Computed values

Hf4Zr2C3N3 (Cm, monoclinic), +2.4% biaxial strain in the (010) plane; DFT (r2SCAN); computed energy band gap: 0.00 eV
IrCuAl2 (P4/mmm, tetragonal); DFT (PBE); mean atomic volume: 13.6 Å³/atom
InGaS2 (R3m, rhombohedral); HSE06@PBE; computed energy band gap: 1.65 eV
Ba2YTaO6 (P4/mmm, tetragonal); MACE-MPA-0+D3(BJ) (machine-learned potential); mean atomic volume: 15.4 Å³/atom
MnP-type PdSi; DFT (r2SCAN); density: 7.549 g cm⁻³; average distance from each atom to its closest neighbor: 2.437 Å; length of lattice vector a: 5.574 Å; cell parameter along the b axis: 3.465 Å; c lattice constant: 6.128 Å; mean distance between the silicon site and the 8 closest atoms: 2.577 Å; vs expt.: density 7.76 g/cm³ (MnP type), a = 5.65, b = 3.4, c = 6.15 Å (powder, X-ray diffraction, on the paper's own axes)
PtNi3Al4 (R3), at 1.5 GPa; DFT (PBEsol); length of lattice vector a: 6.564 Å; c lattice constant: 8.083 Å; density: 7.912 g cm⁻³; average distance from each atom to its closest neighbor: 2.416 Å; shortest Pt nearest-neighbour distance: 2.480 Å; maximum first-shell bond length around platinum: 2.873 Å
NbN (P6_3mc, hexagonal); PET-OMat-S (machine-learned potential); mean atomic volume: 13.4 Å³/atom; vs expt.: NbN (Fm-3m): volume 10.57 Å³/atom (diffraction)
CdAl2Se2Te2 (C2, monoclinic); DFT (PBEsol); incompressibility: 34 GPa
CuAl2-type AgIn2, +3.6% biaxial strain in the (100) plane; DFT (PBE); mean atomic volume: 24.5 Å³/atom; vs expt.: unstrained AgIn2 (I4/mcm): volume 22.17 Å³/atom (diffraction)
Mo5RuAl2 (P-4m2, tetragonal); DFT (PBEsol); computed energy band gap: 0.00 eV
Li6NBr3 (Fm-3m), at 4 GPa; SevenNet-0 (machine-learned potential); mean atomic volume: 16.3 Å³/atom; vs expt.: Li6NBr3 (Fm-3m) at ambient pressure: volume 17.59 Å³/atom (diffraction)
ZrS2 (P2_1/c, monoclinic), -0.75% uniaxial strain along [001]; DFT (PBEsol); electron band mass: 0.56 m0
chalcopyrite MgSiN2 (I-42d), +1.6% uniaxial strain along [001]; DFT (PBE); computed energy band gap: 3.45 eV; vs expt.: unstrained MgSiN2 (Pna21): band gap 5.6 eV (X-ray emission and absorption)
Li2TiO3 (Immm, orthorhombic), +3.38% shear strain between [001] and [100]; BLYP; computed Eg (direct): 2.440 eV
CoVO4 (Cmmm), +0.5% biaxial strain in the (010) plane; DFT (PBEsol); maximum first-shell bond length around vanadium: 1.885 Å; strain along the (010) plane normal: -0.211 %
In2Ga2P3As (R3m, rhombohedral); PET-OMat-S (machine-learned potential); mean atomic volume: 24.4 Å³/atom
MnPtTe2 (Pmma, orthorhombic), +2% uniaxial strain along [100], other dimensions held; hybrid DFT (HSE06); computed energy band gap: 0.00 eV
B2 YRh; DFT (PBEsol) (remark: doubtful); density of states within about 0.2 eV of the Fermi energy: 0.360 states/eV per atom; Fermi-surface average of vF: 3.693 10⁵ m/s
Na6Cl5I (Cmmm, orthorhombic), +1.5% biaxial strain in the (001) plane, other dimensions held; DFT (PBEsol) (remark: doubtful); directionally averaged hole effective mass (harmonic mean): 1.311 m0
VPt3 (Pm-3m, cubic), -1.5% biaxial strain in the (111) plane, other dimensions held; DFT (r2SCAN); density of states within about 0.2 eV of the Fermi energy: 0.918 states/eV per atom; spin polarization near the Fermi level: 60.76 %; largest atomic spin magnetic moment: 1.672 μ_B; vs expt.: unstrained VPt3 (phase not stated): ordered moment 1 μB (for V, 1.7 K, atomically ordered)
InGaSe3 (P6_3/mmc, hexagonal); PET-OMat-S (machine-learned potential); incompressibility: 52 GPa
LuIn2Ge (P4/mmm, tetragonal); PW91; Debye temperature (elastic): 190.9 K
PbSnBi2 (R3m); DFT-LDA; mean atomic volume: 31.0 Å³/atom
In2PAs (P-4m2, tetragonal), at 2 GPa; DFT (PBEsol); computed energy band gap: 0.25 eV
TaNb4C5 (C2/m, monoclinic), +1.5% uniaxial strain along [010]; PET-OMAD-S (machine-learned potential); strain energy: 2.241 meV per atom; applied uniaxial stress (σ > 0 for tension): 4.474 GPa
Ba3HfTi2O9 (Pmm2); DFT (PBE); formation energy from the elements: -3.18 eV atom⁻¹
LuSc3Ga2Al2O12 (R3, rhombohedral), -1.2% uniaxial strain along [0001]; DFT (PBE); mean atomic volume: 10.6 Å³/atom
Mg2Bi2O7 (C2/m, monoclinic); DFT (PBEsol) (remark: doubtful); directionally averaged hole effective mass (harmonic mean): 1.437 m0
Co2Pt2SiGe (P-6m2); DFT (PBE); density of states within about 0.2 eV of the Fermi energy: 0.673 states/eV per atom; spin polarization near the Fermi level: -34.62 %; largest atomic spin magnetic moment: 1.187 μ_B
SnSSe (P-3m1, trigonal); rev-vdW-DF2; Fermi-level density of states: 0.607 states/eV per atom
Zn3S2Se (I-4m2, tetragonal), -1.5% biaxial strain in the (001) plane; GLLB-SC; electron band mass: 0.17 m0
PbTiO3 (R3m, rhombohedral), on the lattice of BaTiO3; DFT (PBE) (remark: without LO-TO splitting); highest optical phonon frequency at Γ: 563 cm^-1; vs expt.: unstrained PbTiO3 (tetragonal, P4mm): highest zone-centre phonon 794 cm⁻¹ (single crystal, A1(LO3) mode, Raman)